Calculated properties

When C₂Li₄N₃P [Amm2, #38] (ε_[001] = +1.2%, uniaxial) is calculated with HSE06@PBE, the calculated energy gap is 3.02 eV. When wurtzite GaSb is calculated with PBE0, the calculated energy gap is 0.99 eV. Measurements on GaSb (P63mc) find a band gap of 0.84 eV (nanostructure, monochromated valence EELS onset). We ran HSE06@PBE on perovskite F₃KMg [Pm-3m, #221] and found that its calculated energy gap is 9.53 eV. We ran GLLB-SC on ordered Ga₀.₆Al₀.₄P₀.₈As₀.₂ [Cm, #8] (+3% axial strain along [001] at fixed cross-section) and found that its calculated energy gap is 2.36 eV. When the tantalum oxide Ta₂O₅ [I4/mmm, #139] is calculated with HSE06@PBE, the calculated energy gap is 3.47 eV. Measurements on Ta2O5 (phase not stated) find a band gap of 4.0 eV (approximate). When a sheet of lead tin chloride PbSnCl₄ (+1% uniaxial strain along the shortest lattice vector) is calculated with HSE06@PBE (remark: doubtful: the step to a band edge, which was taken from another method's bands, may not hold here), the calculated energy gap is 3.32 eV. We ran DFT (PBE) on the W-Co-Cu compound WCoCu [P3₁12, #151] (keeping the WCoAl lattice) and found that its calculated energy gap is 0.00 eV. We ran DFT (PBEsol) on ordered GeTi₀.₅Zr₀.₅O₃ [P4/mmm, #123] and found that its calculated energy gap is 1.52 eV. When InGaAl2O6 [Cm] (-0.75% biaxial strain in the (010) plane) is calculated with DFT (PBEsol), the calculated energy gap is 2.74 eV. We ran optB86b-vdW on MoS₂TaTe₂ [P3m1, #156] (ε_biax = +1.6% in the (0001) plane) and found that its calculated energy gap is 0.00 eV. We ran HSE06@PBE on AlO₄P [I-4, #82] and found that its calculated energy gap is 7.66 eV. Experiment gives AlO4P (phase not stated) an optical gap of 8.1 eV. We ran HSE03 on HgSO4 [F-43m] and found that its calculated energy gap is 3.35 eV. In the lab, HgSO4 (Pmn21) shows a band gap of 4.13 eV (298 K, UV-Vis-NIR transmittance). When ordered Ge₀.₅Sn₀.₅O₂ [P-4m2, #115] (keeping the ZrSnO₄ lattice) is calculated with DFT (PBE), the calculated energy gap is 0.00 eV. We ran GW (G0W0@PBE) on ordered Zr₀.₂₅Ti₀.₇₅O₂ [C222, #21] and found that its calculated energy gap is 3.65 eV. We ran SCAN on the cadmium zinc oxide CdZn₂O₃ [Cm, #8] (ε_biax = +3.6% in the (001) plane) and found that its calculated energy gap is 0.43 eV. When the lanthanum platinum vanadium oxide La₂PtVO₆ [P4/mmm, #123] is calculated with DFT (PBEsol), the calculated energy gap is 0.00 eV. We ran HSE06@PBE on the rubidium thallium bismuth chloride Rb₂TlBiCl₆ [Fm-3m, #225] (keeping the Cs₂TlBiCl₆ lattice) and found that its calculated energy gap is 2.43 eV. When layered hexagonal AlN [P6₃/mmc, #194] (+2.4% axial strain along [0001] at fixed cross-section) is calculated with DFT (PBEsol), the calculated energy gap is 2.95 eV. As measured, unstrained AlN (adamantine, P63mc) has a band gap of 6.2 eV (300 K). We ran PBE0 on ZrSiC2 [R3m] (+4.5% biaxial strain in the (0001) plane, other dimensions held) and found that its calculated energy gap is 2.63 eV. We ran HSEsol on the cesium lithium manganese oxide CsLiMn₃O₆ [C2, #5] and found that its calculated energy gap is 2.86 eV. When YMn3V3Ge6 [P6mm] is calculated with AM05, the calculated energy gap is 0.00 eV. We ran PBE+SOC on the Ag-In compound Ag₂In [P6₃/mmc, #194] and found that its calculated energy gap is 0.00 eV. When Cr₂Ge₂O₅ [P-3m1, #164] is calculated with MS2, the calculated energy gap is 0.00 eV. We ran rVV10 on the tantalum platinum selenide TaPtSe₄ [P2/m, #10] (P = 6 GPa) and found that its calculated energy gap is 0.00 eV. We ran GLLB-SC on a sheet of BiSbTe₃ (+1.6% in-plane biaxial strain) and found that its calculated energy gap is 1.25 eV. We ran hybrid DFT (HSE06) on the scandium lutetium aluminum oxide Sc₂LuAlO₆ [P-6m2, #187] (P = 16 GPa) and found that its calculated energy gap is 5.36 eV. When AuBiSeTe [P3m1, #156] (P = 2 GPa) is calculated with SCAN, the calculated energy gap is 0.00 eV. When MgSnGe2O4 [I4mm] (at 0.5 GPa) is calculated with r²SCAN0, the calculated energy gap is 2.51 eV. When C₂Ge₃Si₄Ta [R3m, #160] is calculated with DFT (r2SCAN), the calculated energy gap is 0.00 eV. We ran DFT (LDA) on Ba3Au2 [R-3] (-2% biaxial strain in the (0001) plane) and found that its calculated energy gap is 0.00 eV. We ran hybrid DFT (HSE06) on AlB₃Sb₄ [Pmm2, #25] and found that its calculated energy gap is 0.00 eV. When B₃Ga₂InN₆ [P3m1, #156] is calculated with r²SCAN+D4, the calculated energy gap is 0.00 eV.